- InGaN2 (P3m1), Si-for-Ga substitution (Si(Ga)), substitution level 1/9: PBE lattice constant a 3.389 Å, lattice constant c 5.568 Å, mean distance from the doped site to its 4 nearest neighbours 1.828 Å, change in volume per atom -0.425 %
- HfGe2 (Cmcm): LDA lattice constant a 3.745 Å, lattice constant b 14.65 Å, lattice constant c 3.715 Å, density 10.55 g/cm³, mean distance to the nearest neighbour 2.643 Å, shortest distance between two atoms 2.577 Å; vs experiment: a = 3.815, b = 15.004, c = 3.78 Å (diffraction, on the paper's own axes)